Computed values

| Compound | Space group | Theory | Cell volume per atom [Å³ per atom] | expt. |
|---|---|---|---|---|
| Sr3Sc2O5Cl2 | I4/mmm | r²SCAN0 | 16.4 | - |
| monoclinic Co$_{2}$ICl$_{3}$ | C2 | r²SCAN+U+rVV10 | 27.9 | - |
| hexagonal RbFe(SeO$_{3}$)$_{2}$ | P6$_{3}$mc | r²SCAN+U | 17.4 | - |
| tetragonal Sr$_{2}$NiFeO$_{6}$ | P4/mmm | r2SCAN | 11.0 | - |
| orthorhombic Ba$_{2}$CdAs$_{2}$ | Cmc2$_{1}$ | HSE06 | 32.8 | volume = 32.18 Å³/atom (150 K, diffraction) |
| ThAs2O7 | C2/c | PBE | 20.8 | - |
| Hg6Si3Se11 | P1 | r2SCAN | 27.9 | - |
| monoclinic Mn$_{2}$CrGe$_{2}$N$_{5}$ | P2$_{1}$ | r²SCAN+rVV10 | 11.5 | - |
| orthorhombic PSI$_{3}$ | Pnma | r²SCAN+D4 | 39.3 | - |
| HfFeSi2 | Immm | r2SCAN | 14.0 | - |
| rhombohedral CsLaS$_{2}$ | R3m | r²SCAN+rVV10 | 32.4 | - |
| orthorhombic KAuS | Cmcm | HSE06+D3 | 25.3 | volume = 26.89 Å³/atom (diffraction) |
| monoclinic InAlTe$_{3}$ | Cc | r²SCAN+rVV10 | 33.9 | - |
| rhombohedral NaRhS$_{2}$ | R$\bar{3}$m | r²SCANh | 17.5 | - |
| Nb3Ni5Sb5 | I-4m2 | PBE | 20.2 | - |
| AgFeOBr2 | C2/c | r²SCAN+U+rVV10 | 23.6 | - |